First-principles data

A neutral Ga-on-Y antisite defect (Ga_Y) in YIn2GaN4 (Cm, no. 8) (relative to the pure elements, supercell of 32 atoms) was studied in DFT-LDA (remark: doubtful: it includes the strain energy of another functional's geometry), where its ΔEf equals 2.39 eV.
Within r2SCAN meta-GGA, a neutral N vacancy (V_N) (next to 1 Hf and 3 Zr) in HfZrN2I2 (R3m, no. 160) (24 atoms per supercell) (remark: doubtful: the moment doesn't fit the electron count, so bands are partly filled on this k-mesh) is found to have a M_tot per cell of 0.556 μB and a maximum spin magnetic moment on a single atom of 0.068 μB.
The (001) facet of silver perrhenate (AgReO4) (I4_1/a, no. 88) (8.5 Å thick layer) was studied in r2SCAN meta-GGA, where its surface energy equals 0.28 J m⁻².
Within r2SCAN meta-GGA, a Sn dopant on an Al site (Sn_Al) (site 1 of 2) in Hg3Al2S6 (R3, no. 146) (1 out of 6) is found to have a substitution energy E_sub of 2.61 eV.
Within r2SCAN meta-GGA, the (010) facet of Fe3Co (Immm, no. 71) (5.9 Å thick layer) is found to have a WF of 4.91 eV.
A two-dimensional structure of germanium carbide (GeC) (P-6m2, no. 187) (thickness of 3 layers) was studied in DFT-LDA, where its E_vac − E_VBM equals 5.18 eV.
Within r2SCAN meta-GGA, a N dopant on an O site (N_O) (1-fold site) in Pb2CuTeO6 (I4/m, no. 87) (1 out of 30) is found to have a substitution energy E_sub of 4.70 eV.
A two-dimensional structure of InGaSe2 (P6_3mc, no. 186) (thickness of 4 layers) was studied in PBE+D3(BJ), where its direction-averaged hole mass mh (harmonic mean) equals 1.456 m₀.
A neutral Se vacancy (V_Se) (site 1 of 4) in WMo3Se8 (Pmm2, no. 25) (relative to the pure elements, supercell of 24 atoms) was studied in MACE-MPA-0+D3(BJ) (machine-learned potential), where its ΔEf equals 2.92 eV.
Within revPBE+D3(BJ), Ca12BiP2Sb3O3 (Fmm2, no. 42) is found to have a volume of 23.8 Å3/atom.
Within PET-OMAD-S+D3(BJ) (machine-learned potential), the (001) facet of Ir2SbAsS2 (P2_1, no. 4) (5.9 Å thick layer) is found to have a surface energy of 1.82 J m⁻².
The (11-20) facet of hexagonal diamond silicon (film thickness: 9.5 Å, termination: H) was studied in DFT (PBE), where its calculated VBM–CBM gap equals 1.32 eV. As measured, bulk Si (4-layer polytype, P63/mmc) has a band gap of 1.2 eV (optical transmission).
Within DFT (PBE), the (110) facet of HfGeTe4 (Cmc2_1, no. 36) (11.5 Å thick layer) is found to have a mean distance to the closest neighbouring atom of 2.742 Å, a z_max − z_min of the slab's atomic positions of 11.55 Å and a smallest interatomic separation of 2.583 Å.
A neutral As vacancy (V_As) (next to 1 Ga and 3 In) in CuPt-ordered InGaAs2 (relative to the pure elements, supercell of 28 atoms) was studied in DFT-LDA (remark: doubtful: it includes the strain energy of another functional's geometry), where its ΔEf equals 2.39 eV.
The (100) facet of TiMoN (I-4m2, no. 119) (4.2 Å thick layer) was studied in optB88-vdW (remark: doubtful: it includes the strain energy of another functional's geometry), where its surface energy equals 1.99 J m⁻².
A neutral interstitial H atom (H_i) in ZnCdAl4O8 (F-43m, no. 216) (28 atoms per supercell) was studied in DFT-LDA, where its calculated widest DOS gap near the Fermi level EF equals 2.868 eV and its calculated HOMO-LUMO gap equals 0.000 eV.